{"formula": "trigonal Ti₂ReMoS₈", "sg": "P3m1", "case": "shear strain of +2.25% between the [112̄0] and [11̄00] directions", "xc": "PBE+D3(BJ)", "remark": "doubtful", "density of states within about 0.4 eV of the Fermi level [states/eV per atom]": 0.339, "spin polarisation near the Fermi level [%]": 8.63}
{"formula": "GeSb₂Te₄", "case": "freestanding sheet", "xc": "DFT (PBEsol)", "ionization energy [eV]": 4.88}
{"formula": "monoclinic K₄NaCl₅", "sg": "C2/m", "case": "+1% (001) biaxial strain", "xc": "HSE06@PBE", "theoretical band gap [eV]": 6.22}
{"formula": "orthorhombic NdNiCd₄", "sg": "Cmcm", "xc": "DFT (PBE)", "formation energy [eV/atom]": -0.21}
{"formula": "SnSi7", "sg": "P-43m", "case": "+1.5% uniaxial strain along [110]", "xc": "HSE06@PBE", "theoretical band gap [eV]": 0.65}
{"formula": "α-quartz SiO2", "sg": "P3121", "case": "-2% uniaxial strain along [0001]", "xc": "GLLB-SC", "theoretical smallest direct gap [eV]": 10.05, "lab value": "unstrained SiO2 (P42/mnm): optical gap = 8.75 eV (single crystal, 290 K, optical absorption threshold)"}
{"formula": "YYbAl2O6", "sg": "P-3m1", "xc": "r2SCAN meta-GGA", "mean electron effective mass [m_e]": 0.41}
{"formula": "PbTi2HfO6", "sg": "R32", "xc": "r2SCAN meta-GGA", "density of states within about 0.2 eV of the Fermi level [states/eV per atom]": 0.315, "spin polarisation near the Fermi level [%]": 91.51, "largest spin moment on one atom [μB]": 0.816}
{"formula": "monoclinic Au₉HgSn₂", "sg": "C2", "case": "+3% (001) biaxial strain", "xc": "r2SCAN meta-GGA", "lattice constant a [Å]": 9.357, "lattice constant b [Å]": 5.376, "lattice constant c [Å]": 9.608, "density [g/cm³]": 15.90, "mean distance to the nearest neighbour [Å]": 2.844, "shortest distance from Sn to its first shell of neighbours [Å]": 2.828}
{"formula": "InB2AsBi2", "sg": "Cm", "xc": "DFT (PBE)", "formation energy [eV/atom]": 0.49}
{"formula": "cubic perovskite KBiO₃", "xc": "DFT (PBE)", "Poisson's ratio (Hill average)": 0.189, "longitudinal speed of sound in a polycrystal [km/s]": 5.186, "transverse speed of sound in a polycrystal [km/s]": 3.210, "elastic Debye temperature [K]": 421.4}
{"formula": "rhombohedral AsAlO₃", "sg": "R3m", "case": "at 6 gigapascals", "xc": "DFT (PBE)", "mean electron effective mass [m_e]": 0.68}
{"formula": "trigonal Ti₂CN", "sg": "P3m1", "xc": "LAK", "remark": "doubtful: it includes the strain energy of another functional's geometry", "energy relative to the P-3m1 order [meV/atom]": -14.39}
{"formula": "monoclinic Pb₈S₃Se₅", "sg": "P2/m", "xc": "DFT-LDA", "formation energy [eV/atom]": -0.63}
{"formula": "AlPS4", "sg": "P-42c", "xc": "GW (G₀W₀@PBE)", "theoretical smallest direct gap [eV]": 4.454}
{"formula": "trigonal InGa₅As₆", "sg": "P31m", "xc": "DFT (PBEsol)", "formation energy [eV/atom]": -0.28}
{"formula": "monoclinic HfGeSi₂O₈", "sg": "P2", "xc": "SevenNet-l3i5 (machine-learned potential)", "remark": "without LO-TO splitting", "highest zone-center phonon frequency [cm-1]": 886}
{"formula": "trigonal ZrMoN₂", "sg": "P3̄m1", "xc": "DFT (PBE)", "volume [Å³/atom]": 11.2}
{"formula": "monoclinic NaMgHI₂", "sg": "P2/m", "xc": "DFT (PBEsol)", "remark": "without LO-TO splitting", "highest zone-center phonon frequency [cm-1]": 1236}
{"formula": "orthorhombic GdFeAl", "sg": "Amm2", "xc": "PBE+U", "volume [Å³/atom]": 18.6}
{"formula": "cubic SnSe", "sg": "Fm3̄m", "case": "at the lattice parameters of GeSe", "xc": "DFT (PBEsol)", "bulk modulus [GPa]": 123, "lab value": "unstrained SnSe (GeS-type orthorhombic (Phase I), Pnma): bulk modulus = 39.8 GPa (powder, 300 K, EOS fit to synchrotron XRD P-V data)"}
{"formula": "3C-SiC", "case": "-0.75% uniaxial deformation along [110]", "xc": "Vashishta (force field)", "volume [Å³/atom]": 10.3, "lab value": "unstrained SiC (F-43m): volume = 10.35 Å³/atom (diffraction)"}
{"formula": "trigonal TiW₂MoS₈", "sg": "P3m1", "case": "-3% uniaxial deformation along [112̄0]", "xc": "GFN1-xTB (tight binding)", "volume [Å³/atom]": 16.7}
{"formula": "monoclinic CaHfPd₄P₄", "sg": "C2/m", "xc": "DFT (PBE)", "volume [Å³/atom]": 16.9}
{"formula": "B-Nb₂O₅", "xc": "DFT (PBE)", "theoretical band gap [eV]": 2.55, "lab value": "Nb2O5 (amorphous): band gap = 3.4 eV"}
{"formula": "orthorhombic CuAlF₄", "sg": "Cmmm", "xc": "DFT (PBEsol)", "formation energy [eV/atom]": -2.51}
{"formula": "Mo3Ti", "sg": "Pm-3n", "xc": "r2SCAN meta-GGA", "remark": "doubtful: it includes the strain energy of another functional's geometry", "formation energy [eV/atom]": 0.01}
{"formula": "orthorhombic NbWMo₂Se₈", "sg": "Pmm2", "case": "-1.5% (010) biaxial strain", "xc": "DFT-LDA", "remark": "doubtful", "density of states within about 0.4 eV of the Fermi level [states/eV per atom]": 0.300}
{"formula": "orthorhombic ZnGaAlO₄", "sg": "Imma", "case": "+2.4% (001) biaxial strain", "xc": "DFT (PBEsol)", "volume [Å³/atom]": 10.1}
{"formula": "orthorhombic Rh₃Cu", "sg": "Pmmm", "xc": "PET-OMat-S (machine-learned potential)", "shear modulus (Hill average) [GPa]": 98.81, "Young's modulus (Hill average) [GPa]": 257.3, "Poisson's ratio (Hill average)": 0.302, "longitudinal speed of sound in a polycrystal [km/s]": 5.530, "transverse speed of sound in a polycrystal [km/s]": 2.946, "elastic Debye temperature [K]": 410.8}
{"formula": "hexagonal Rb₆MnO₄", "sg": "P6₃mc", "xc": "DFT (PBEsol)", "remark": "not the ground state", "density [g/cm³]": 4.423, "mean distance to the nearest neighbour [Å]": 2.415, "lattice constant a [Å]": 8.970, "lattice constant c [Å]": 6.808, "mean distance from the Rb site to its 3 nearest neighbours [Å]": 2.869}
{"formula": "orthorhombic LiH₂N", "sg": "Fddd", "xc": "PBE+D3", "theoretical smallest direct gap [eV]": 3.547}